First-principles data

Formula & Symmetry & System & experiment & Method & Calculated electronic band gap [eV] \\
\hline
CaSr3N4H2 & No. 1 & - & - & r2SCAN+SOC & 0.00 \\
AuCa2N & No. 166 & - & - & LAK & 1.11 \\
MgY3C & Pm-3m & +3% uniaxial strain along [110] & - & HISS+SOC & 0.00 \\
orthorhombic MgSiN2 & - & under biaxial strain of +0.75% in the (100) plane & unstrained MgSiN2 (wurtzite-type superstructure, orthorhombic, Pna21): band gap = 5.6 eV (powder, X-ray absorption and emission spectroscopy) & HISS & 6.40 \\